DFT results

DFT (PBE) run on cubic double perovskite strontium gallium tantalate, +3% biaxial strain in the (110) plane finished: cell volume per atom = 13.2 Å^3/atom [experiment: unstrained Sr2GaTaO6 (I4/m): volume = 12.27 Å³/atom (298 K, diffraction)]
WC run on GeSc2Se2Te2 (I-4m2), -2.4% biaxial strain in the (001) plane finished: cell volume per atom = 24.1 Å^3/atom
r2SCAN meta-GGA run on cobalt boride (Co4B3) (C2/c), +1% uniaxial strain along [001] finished: magnetic moment per atom = 0.54 μ_B/atom
revPBE run on titanium tungsten oxide (TiWO5) (I4mm) finished: ΔH_f = -2.31 eV/atom